First-principles data

1. Pt2Ni2GeSi in P4mm: PET-OMat-S (machine-learned potential) elastic stiffness c44 39.23 GPa, Poisson's ratio from the Hill-averaged bulk and shear moduli 0.381, isotropic aggregate V_P 4.543 km/s, polycrystalline transverse sound velocity 1.991 km/s, Debye temperature derived from elastic moduli 281.8 K
2. CuAl6 in C2/m: BEEF-vdW near-Fermi-level density of states (DOS, window half-width ≈ 0.2 eV) 0.389 states/eV per atom
3. monoclinic Na2Ga2OSe3 in #5: r2SCAN harmonic mean of the directional hole effective masses 1.330 mₑ
4. tetragonal LaHgSi in #109: PBEsol (remark: without LO-TO splitting) ω_max(Γ) 321 cm⁻¹
5. cubic perovskite BaOsO3, at 12 GPa: BEEF-vdW cell volume per atom 12.7 Å³ per atom
6. trigonal ordered Nb0.5Ta0.5S1.5Te0.5 in #156, in the NbVS3Te lattice: optB88-vdW near-Fermi-level density of states (DOS, window half-width ≈ 0.2 eV) 0.998 states/eV per atom
7. BaVF6 in R-3m: AM05 cell volume per atom 14.2 Å³ per atom
8. tetragonal BaCu2P4 in #139: r2SCAN+SOC near-Fermi-level density of states (DOS, window half-width ≈ 0.2 eV) 0.317 states/eV per atom
9. cubic AgRhCuSi in #216: r2SCAN E_f -0.08 eV/atom
10. cubic Ba2FeH6 in #225: PET-OMat-S (machine-learned potential) isotropic aggregate V_P 3.942 km/s, polycrystalline transverse sound velocity 2.189 km/s, Debye temperature derived from elastic moduli 302.9 K
11. trigonal CaMgRh2Ge2 in #164: PET-OMat-S (machine-learned potential) lowest ω_opt(Γ) (< 0 if imaginary) 106.5 cm⁻¹
12. orthorhombic ordered Sc0.25Ga0.25Al0.5N in #65: PBEsol (remark: doubtful: two programs disagree under PBEsol) κ_l,avg (300 K) 15.29 W/(m K), orientation-averaged phonon thermal conductivity at 300 K for isotopically pure material 15.37 W/(m K)
13. trigonal RbNaAsH in #156: r2SCAN electron effective mass 0.25 mₑ
14. monoclinic silicon arsenide, at 3 GPa: DD-PBE0 calculated lowest direct band-gap energy E_dir 1.018 eV; vs measured: SiAs (C2/m) at ambient pressure: band gap = 1.45 eV (powder, diffuse reflectance)
15. orthorhombic HfZr2MoN4 in #47: r2SCAN (remark: doubtful: it includes the strain energy of another functional's geometry) E_f -1.56 eV/atom
16. tetragonal TiNb2Sb in #131: r2SCAN E_f -0.37 eV/atom
17. orthorhombic HfSi2GeO8 in #35, at 4.5 GPa: r2SCAN lattice constant a 6.074 angstrom, b lattice parameter 6.283 angstrom, lattice constant c 5.764 angstrom, crystal density 6.572 g/cm³, ⟨d_NN⟩ 1.809 angstrom, shortest Si–X distance (X in the first shell) 1.754 angstrom
18. tetragonal ordered BeS0.5Se0.5 in #122, at 8 GPa: r2SCAN calculated VBM–CBM gap 3.10 eV
19. Co2Si in P-62m: r2SCAN (remark: without LO-TO splitting) ω_max(Γ) 525 cm⁻¹
20. rhombohedral Pb7Se6Te in #160: r2SCAN+SOC calculated VBM–CBM gap 0.52 eV
21. rhombohedral ordered In0.5Al0.5N in #166: PBEsol cell volume per atom 10.4 Å³ per atom
22. orthorhombic Ba3SrBi2O in #71: HSE12+SOC calculated VBM–CBM gap 0.64 eV
23. Nb3Te in Pm-3n: HSE06 (remark: doubtful: it includes the strain energy of another functional's geometry) E_f -0.31 eV/atom
24. Ge3Si6C in Cm, -3% uniaxial strain along [001]: r2SCAN longest C–X distance (X = first-shell neighbor) 2.166 angstrom, average lateral strain 0.544 %
25. monoclinic SiO2 (silica) in #14, (100)-plane biaxial strain: -1.5%: non-SCC DFTB (tight binding) energy difference ΔE with respect to the unstrained lattice 0.290 meV per atom
26. tetragonal YPt4CuGa2 in #123: r2SCAN near-Fermi-level density of states (DOS, window half-width ≈ 0.2 eV) 0.375 states/eV per atom
27. tetragonal VRu2Zn in #123: PET-OMAD-S (machine-learned potential) elastic stiffness c44 90.48 GPa, Poisson's ratio from the Hill-averaged bulk and shear moduli 0.317, isotropic aggregate V_P 5.912 km/s, polycrystalline transverse sound velocity 3.058 km/s, Debye temperature derived from elastic moduli 432.9 K
28. hexagonal ScAlSi in #189: PBEsol elastic stiffness c33 151.2 GPa, elastic stiffness c44 77.93 GPa, Poisson's ratio from the Hill-averaged bulk and shear moduli 0.235, isotropic aggregate V_P 7.560 km/s, polycrystalline transverse sound velocity 4.449 km/s, Debye temperature derived from elastic moduli 573.4 K
29. tetragonal ordered Rb0.5K0.5CaSb in #99: PET-OMat-S (machine-learned potential) G_H 9.23 GPa, E_Hill 23.70 GPa, elastic stiffness c11 36.33 GPa, elastic stiffness c12 5.06 GPa, elastic stiffness c13 12.98 GPa, elastic stiffness c33 29.30 GPa
30. tetragonal TaNi2Si2 in #139: vdW-DF2 lowest ω_opt(Γ) (< 0 if imaginary) 105.9 cm⁻¹
31. tetragonal Li2AgAsS4 in #121, biaxially strained by +4.5% in the (100) plane, cell otherwise fixed: r2SCAN ⟨d_NN⟩ 2.333 angstrom, shortest As–X distance (X in the first shell) 2.201 angstrom, longest As–X distance (X = first-shell neighbor) 2.201 angstrom
32. Si3C2Ge in I-4m2, -3% biaxial strain in the (100) plane: LDA calculated VBM–CBM gap 0.00 eV